Compound	Space group	System	experimental value	Method	Remark	Result
In7NP6	Imm2	neutral P-on-In antisite (site 4 of 4), 28-atom cell	-	PBEsol0	-	theoretical max. energy gap near E<sub>F</sub> 1.440 eV; theoretical HOMO-LUMO gap 1.440 eV
CsNO<sub>2</sub> (caesium nitrite)	P3<sub>1</sub>21	substitutional Ra impurity at the Cs site, 1 of 9 replaced	-	HSE	-	theoretical max. energy gap near E<sub>F</sub> 3.050 eV; theoretical HOMO-LUMO gap 0.120 eV; total spin magnetic moment of the cell 1 μB; maximum atom-resolved spin moment 0.184 μB
intermetallic RuNi<sub>3</sub>Cu<sub>2</sub>	P3m1	-	-	GGA-PBEsol	-	theoretical band gap 0.0 eV
Nb2Rh3Zn	P4/mmm	(110) surface, 8.1 Å film	-	HISS	-	D(E) averaged from about 0.2 eV below to about 0.2 eV above E<sub>F</sub> 0.620 states/eV per atom
NaCuF<sub>3</sub> (sodium trifluorocuprate)	Pnma	-	-	SevenNet-0+D3(BJ) (machine-learned potential)	doubtful: it relaxed to a cell whose proportions differ from the given one's by over 8%; without LO-TO splitting	highest Γ-point phonon frequency 385 cm-1
(110)-oriented ferroelectric orthorhombic hafnium(IV) oxide surface	-	t<sub>film</sub> = 7.2 Å	HfO2 (phase not stated): electron affinity = 2.7 eV	HLE16	-	conduction band minimum below the vacuum level 3.2 eV
intermetallic Mn<sub>4</sub>FePt<sub>3</sub>	Pmmm	-	-	GGA-PBEsol	-	average volume per atom 14 Å³/atom
V<sub>12</sub>NiSi<sub>3</sub> (vanadium nickel silicide)	Pmmm	neutral Si on the vanadium site (site 1 of 5), calculated in a cell of 32 atoms	-	GGA-PBEsol	-	D(E) averaged from about 0.4 eV below to about 0.4 eV above E<sub>F</sub> 1.046 states/eV per atom
intermetallic Ti<sub>4</sub>AgZn	P4/mmm	-	-	r²SCAN	-	formation energy from the elements -0.1 eV per atom
Cd4HgSe5	I-4m2	(100) surface, 4.3 Å film	-	DFT-LDA	-	conduction band minimum below the vacuum level 3.9 eV
AgCd2GaSe4	I-42m	(100) surface, 12.0 Å film	-	DFT-LDA	-	conduction band minimum below the vacuum level 5.2 eV
wurtzite indium monophosphide	P6<sub>3</sub>mc	substitutional Ti impurity at the In site, 1 of 24 replaced	InP (P63mc): band gap = 1.42 eV (nanostructure, 300 K, photoluminescence)	RS-DDH	-	theoretical max. energy gap near E<sub>F</sub> 1.217 eV; theoretical HOMO-LUMO gap 0.325 eV; total spin magnetic moment of the cell 1 μB; maximum atom-resolved spin moment 0.019 μB
Hf<sub>3</sub>Pt<sub>2</sub>PdZnIn<sub>2</sub>	-	(010) film, ~13 Å slab cut parallel to {10-10} of the hexagonal parent structure, with Tl occupying the outermost In sites	-	MS-B86bl	-	D(E) averaged from about 0.2 eV below to about 0.2 eV above E<sub>F</sub> 0.655 states/eV per atom
Ag8Sn	I4/mmm	-	-	GGA-PBEsol	-	Γ-point frequency of the computational cell's topmost phonon branch 149.5 cm-1
PrCu9Cd2 intermetallic	P4/mbm, no. 127	(100) slab, film thickness 8.3 Å	-	GGA-PBEsol	-	electron work function 4.5 eV
Pb4Sn3S7	Cm	neutral Pb vacancy (site 3 of 4), 42-atom cell, from the pure elements	-	revTPSS	doubtful: it includes the strain energy of another functional's geometry	energy of formation 1.7 eV
Sn<sub>3</sub>Ge<sub>4</sub>C	P3m1	neutral Sn monovacancy (site 1 of 3), calculated in a cell of 32 atoms	-	GGA-PBEsol	-	D(E) averaged from about 0.4 eV below to about 0.4 eV above E<sub>F</sub> 0.253 states/eV per atom
(110)-oriented intermetallic TiNb<sub>2</sub>Mn<sub>3</sub> surface	P4/mmm	t<sub>film</sub> = 6.4 Å	-	mBEEF	doubtful	net magnetic moment μ 0.7 μ_B/atom
(10-10)-oriented ordered W<sub>0.5</sub>Mo<sub>0.5</sub>Ru<sub>3</sub> surface	P-3m1	t<sub>film</sub> = 9.4 Å	-	HSEsol	-	electron work function 4.5 eV
(110)-oriented intermetallic RuIrCuAl surface	P4mm	t<sub>film</sub> = 4.0 Å	-	r²SCAN	-	nearest-neighbor distance averaged over all atoms 2.465 Å; distance between the top and bottom atomic planes of the slab 2.505 Å; shortest interatomic distance d<sub>min</sub> 2.428 Å
Hf<sub>2</sub>ZrAgN (hafnium zirconium silver nitride)	P2/m	substitutional As impurity at the N site, 1 of 6 replaced	-	r2SCAN+SOC	doubtful: it includes the strain energy of another functional's geometry	energy of substitution 5.3 eV
Ta2Nb4As3P3	C2	neutral P-on-As antisite (next to 4 Nb and 2 Ta), 36-atom cell	-	r²SCAN	-	average outward displacement of the defect's nearest neighbors -0.043 Å; largest host-atom relaxation distance 0.044 Å
TaNb<sub>2</sub>Si<sub>2</sub> (tantalum niobium silicide)	P4/mbm	-	-	r²SCAN	-	mass per unit volume 8.913 g/cc; nearest-neighbor distance averaged over all atoms 2.531 Å; lattice constant a 6.707 Å; c lattice constant 3.503 Å; average distance between Nb and its 4 nearest neighbours 2.634 Å; average distance between Ta and its 4 nearest neighbours 2.641 Å
BaAg<sub>2</sub>VS<sub>4</sub> (barium silver vanadium sulfide)	I222	-	-	r²SCAN	-	net magnetic moment μ 0.1 μ_B/atom
Co<sub>3</sub>RhAs<sub>4</sub>S<sub>4</sub>	R3	-	-	GGA-PBEsol	-	photon energy at which the absorption coefficient reaches 10 μm⁻¹ 1.335 eV; reflectivity at 589 nm 53.74 %; real refractive index (589 nm) 5.101; absorption index k at 589 nm 2.624; real refractive index (193 nm) 1.246; absorption index k at 193 nm 1.991
BaLa<sub>2</sub>FeS<sub>5</sub> (barium lanthanum iron sulfide)	I4/mcm	-	-	r2SCAN+rVV10	-	maximum atom-resolved spin moment 3.317 μB
Ag<sub>3</sub>Hg<sub>2</sub>In<sub>3</sub>Te<sub>4</sub>Se<sub>4</sub>	P2	-	-	PET-MAD-S 1.6 (machine-learned potential)	-	average volume per atom 31 Å³/atom
(100)-oriented CeCuOTe surface	P4/nmm	t<sub>film</sub> = 6.0 Å	-	PBEsol+SOC	-	electron work function 2.7 eV
Sc4CN	C2/m	(010) surface, 9.7 Å film	-	GGA-PBEsol	-	surface energy σ 1.9 J/m2
Z phase (NbCrN)	-	substitutional Se impurity at the N site, 1 of 8 replaced	-	HSE	-	D(E) averaged from about 0.4 eV below to about 0.4 eV above E<sub>F</sub> 0.284 states/eV per atom
intermetallic Mg<sub>2</sub>PtSn	P4/mmm	-	-	HSE	doubtful: it includes the strain energy of another functional's geometry	formation energy from the elements -0.6 eV per atom
cation-ordered rock-salt trilithium niobate	-	substitutional K impurity at the Li site, 1 of 12 replaced	-	HISS	-	theoretical max. energy gap near E<sub>F</sub> 6.748 eV; theoretical HOMO-LUMO gap 6.748 eV